Within PBE, MoWN2 (P-6m2) (on the lattice of CrWN2) is found to have a density of states within about 0.2 eV of the Fermi level of 0.446 states/eV per atom and a mean Fermi velocity of 7.182 10⁵ m/s.
Within r2SCAN+rVV10, Heusler MnRh2Sn (Fm-3m) is found to have a density of states within about 0.2 eV of the Fermi level of 0.293 states/eV per atom, a mean Fermi velocity of 6.225 10⁵ m/s, a spin polarisation near the Fermi level of 58.91 % and a largest spin moment on one atom of 3.996 μB.
Within PBE, WC-type NbN (P-6m2) is found to have a density of states within about 0.2 eV of the Fermi level of 0.114 states/eV per atom and an energy relative to the wurtzite structure of -387.2 meV/atom.
Within PBEsol, FeSe (P63/mmc) (under uniaxial strain of -1.5% in the [1-100] direction) is found to have a density of states within about 0.2 eV of the Fermi level of 1.046 states/eV per atom, a mean Fermi velocity of 2.677 10⁵ m/s, a spin polarisation near the Fermi level of -36.76 %, a largest spin moment on one atom of 1.725 μB, an energy relative to the unstrained cell of 1.113 meV/atom and a uniaxial stress, positive in tension of -1.632 GPa.
A two-dimensional crystal of WTaS2Se2 (+1.6% in-plane uniaxial strain perpendicular to the shortest lattice vector, other dimensions fixed) was studied in PBEsol, where its density of states within about 0.2 eV of the Fermi level equals 0.462 states/eV per atom, its energy relative to the unstrained cell equals 2.545 meV/atom and its uniaxial stress, positive in tension equals 1.854 N/m.
Within PBE, CaCu5-type Pt5Nd is found to have a density of states within about 0.2 eV of the Fermi level of 1.726 states/eV per atom, a spin polarisation near the Fermi level of 58.27 % and a largest spin moment on one atom of 3.036 μB.
Hf3P2S3 (P-62m) (+2.4% uniaxial strain along [11-20]) was studied in PBEsol, where its density of states within about 0.2 eV of the Fermi level equals 0.144 states/eV per atom, its energy relative to the unstrained cell equals 6.420 meV/atom and its uniaxial stress, positive in tension equals 4.597 GPa.
PdCo3Fe4 (P4/mmm) was studied in PBEsol, where its density of states within about 0.2 eV of the Fermi level equals 0.677 states/eV per atom, its spin polarisation near the Fermi level equals -57.09 % and its largest spin moment on one atom equals 2.817 μB.
FeBiO3 (R3c) (spin polarization neglected) was studied in PBE, where its density of states within about 0.2 eV of the Fermi level equals 1.012 states/eV per atom.
SnSi3C2Ge2 (Cmm2) was studied in PBE+D3(BJ), where its density of states within about 0.2 eV of the Fermi level equals 0.209 states/eV per atom.
Measurements on PtFe (P4/mmm) find an ordered moment of 2.8 μB (for Fe). Within LDA, PtFe (R-3m) is found to have a density of states within about 0.2 eV of the Fermi level of 0.817 states/eV per atom, a mean Fermi velocity of 4.285 10⁵ m/s, a spin polarisation near the Fermi level of -38.41 % and a largest spin moment on one atom of 2.778 μB.
AlCuPt2 (P4/mmm) was studied in PBE, where its density of states within about 0.2 eV of the Fermi level equals 0.197 states/eV per atom and its mean Fermi velocity equals 5.880 10⁵ m/s.
Ga2SbAs3 (Imm2) was studied in LDA, where its density of states within about 0.2 eV of the Fermi level equals 0.214 states/eV per atom.
HfTi3CN3 (R3m) was studied in LAK, where its density of states within about 0.2 eV of the Fermi level equals 0.347 states/eV per atom.
In experiments on PdFe (CuAu type, P4/mmm), the ordered moment is 2.9 μB (for Fe, ordered state). PdFe (Pm-3m) was studied in PBEsol (remark: not the ground state), where its density of states within about 0.2 eV of the Fermi level equals 1.455 states/eV per atom, its mean Fermi velocity equals 2.816 10⁵ m/s, its spin polarisation near the Fermi level equals -83.30 % and its largest spin moment on one atom equals 3.038 μB.
Within PBEsol, Fe2KAs2 (I4/mmm) is found to have a density of states within about 0.2 eV of the Fermi level of 0.874 states/eV per atom, a spin polarisation near the Fermi level of -65.53 % and a largest spin moment on one atom of 0.987 μB.